Simulation summary

## Bi6TeSe5 in P3m1, biaxially strained by -0.5% in the (0001) plane
PBE+D3(BJ) results
strain energy: 0.374 meV/atom
mean in-plane stress (negative in compression): -0.394 GPa

## Al2NP in P3m1
DFT-LDA results
volume: 14.6 Å3/atom

## ZrSiC2 in Pm
PET-OMAD-S (machine-learned potential) results
volume: 12.4 Å3/atom

## HfPtS4 in P2/m
DFT-LDA results
average electron effective mass: 0.44 mₑ

## CoPtNi2 in R3m
GGA-PBE results
volume: 12.4 Å3/atom

## Zr4CAs4 in I4/mmm, biaxially strained by -2.4% in the (001) plane
GGA-PBEsol results
wavenumber of the lowest-lying optical phonon at the Brillouin zone centre (negative if imaginary): -81.62 cm⁻¹

## ordered Ge0.25Si0.75 in P-4m2, biaxially strained by +3% in the (100) plane
GFN1-xTB (tight binding) results
remark: without LO-TO splitting
maximum zone-center phonon frequency (no LO-TO splitting): 413 cm⁻¹
lab value: Ge0.25Si0.75 (diamond-type random alloy, Fd-3m): highest zone-centre phonon = 502 cm⁻¹ (film, 300 K, Raman scattering)

## wurtzite ZnSe, biaxially strained by +3% in the (0001) plane
GGA-PBE results
remark: without LO-TO splitting
maximum zone-center phonon frequency (no LO-TO splitting): 201 cm⁻¹
lab value: unstrained ZnSe (zinc blende, F-43m): highest zone-centre phonon = 205 cm⁻¹ (powder, 300 K, Raman scattering)

## CuZn2O3 in C2
GGA-PBEsol results
density ρ: 5.763 g cm⁻³
average nearest-neighbour interatomic distance: 1.955 Å
cell length a: 10.16 Å
cell parameter along the b axis: 4.441 Å
c lattice constant: 6.471 Å
β angle of the conventional unit cell: 107.0 deg

## ordered Cd0.5Zn0.5Te in P-4m2, under uniaxial strain of +0.8% in the [001] direction
Stillinger-Weber (force field) results
strain energy: 0.272 meV/atom
applied uniaxial stress (σ > 0 for tension): 0.353 GPa

## BiIn2GaO6 in R3
GGA-PBE results
density ρ: 7.522 g cm⁻³
average nearest-neighbour interatomic distance: 2.101 Å
cell length a: 5.569 Å
c lattice constant: 14.90 Å
mean distance d_avg of the 6 nearest atoms from the Bi site: 2.413 Å

## Hf2ZrGeO8 in P2
r²SCAN results
E_form: -3.29 eV per atom

## Hf2TiNbN4 in Pmn21
GGA-PBE results
E_form: -1.53 eV per atom

## Sr2HfTiO6 in Pmm2
GGA-PBEsol results
average electron effective mass: 1.51 mₑ

## MgCdZn2O4 in Pm, ε_biax = +3% in the (100) plane, all other strains zero
GGA-PBE results
theoretical E_gap: 0.70 eV

## ZrTiGe2 in R-3m, -1.6% uniaxial strain along [0001]
GGA-PBE results
cell length a: 3.842 Å
c lattice constant: 17.81 Å
density ρ: 6.221 g cm⁻³
average nearest-neighbour interatomic distance: 2.640 Å
distance from titanium to the closest atom in its first coordination shell: 2.610 Å
maximum distance from Ti to its first-shell neighbors: 2.610 Å

## InMnF4 in P-43m
LDA+U results
remark: not the ground state
DOS within ~0.2 eV of EF: 0.307 states/eV per atom
electron spin polarization in an energy window around EF: -45.20 %
largest single-site spin moment (m_max): 4.425 Bohr magnetons

## ordered Sn1.5Ge1.5N4 in Pm
GGA-PBEsol results
theoretical E_gap: 0.70 eV

## LiInTe2 in P-4m2
revPBE results
remark: without LO-TO splitting
maximum zone-center phonon frequency (no LO-TO splitting): 294 cm⁻¹

## Cs2InSbBr6 in Fm-3m, -1% biaxial strain in the (111) plane
GGA-PBEsol results
cell length a: 11.48 Å
density ρ: 4.308 g cm⁻³
average nearest-neighbour interatomic distance: 3.056 Å
distance from indium to the closest atom in its first coordination shell: 2.948 Å
maximum distance from In to its first-shell neighbors: 2.948 Å
lattice strain Δd/d0 of the (111) planes: 1.439 %

## AlB2-type NbB2, at 2.5 GPa
rSCAN results
volume: 9.1 Å3/atom

## Hf3NbC4 in Pm-3m, at 8 GPa
GGA-PBE results
volume: 11.8 Å3/atom

## tetragonal Sr2MgMoO6
PET-OMat-S (machine-learned potential) results
remark: without LO-TO splitting
maximum zone-center phonon frequency (no LO-TO splitting): 775 cm⁻¹

## HfP2S6 in Fdd2, biaxially strained by +0.5% in the (001) plane
HSE06@PBE results
theoretical smallest direct gap: 3.478 eV

## Ti2Sn2S7Se, sheet, +3.2% uniaxial strain along a shortest lattice vector, other dimensions held
GGA-PBEsol results
remark: doubtful
strain energy: 6.578 meV/atom

## Hf2WMo3N6 in P3m1, at 4 GPa
TPSS results
DOS within ~0.4 eV of EF: 0.351 states/eV per atom

## ordered Hf0.5Zr0.5O2 in Pmmn, under uniaxial strain of +0.8% in the [001] direction
GGA-PBEsol results
theoretical E_gap: 4.10 eV

## cubic perovskite YAlO3, at 15 GPa
GGA-PBE results
remark: without LO-TO splitting
maximum zone-center phonon frequency (no LO-TO splitting): 853 cm⁻¹

## Hf3Zr2Se10 in P-3m1
MACE-MPA-0+D3(BJ) (machine-learned potential) results
wavenumber of the lowest-lying optical phonon at the Brillouin zone centre (negative if imaginary): 12.85 cm⁻¹

## A15 Ta3Si in Pm-3n, +3% uniaxial strain along [110]
PET-OMat-S (machine-learned potential) results
strain energy: 9.446 meV/atom
applied uniaxial stress (σ > 0 for tension): 6.052 GPa

## ZnSnN2 in R3m, biaxially strained by +2% in the (0001) plane
GGA-PBEsol results
strain energy: 9.944 meV/atom
mean in-plane stress (negative in compression): 5.873 GPa

## BAlAsSb in R3m
PET-OMAD-S (machine-learned potential) results
wavenumber of the lowest-lying optical phonon at the Brillouin zone centre (negative if imaginary): 64.04 cm⁻¹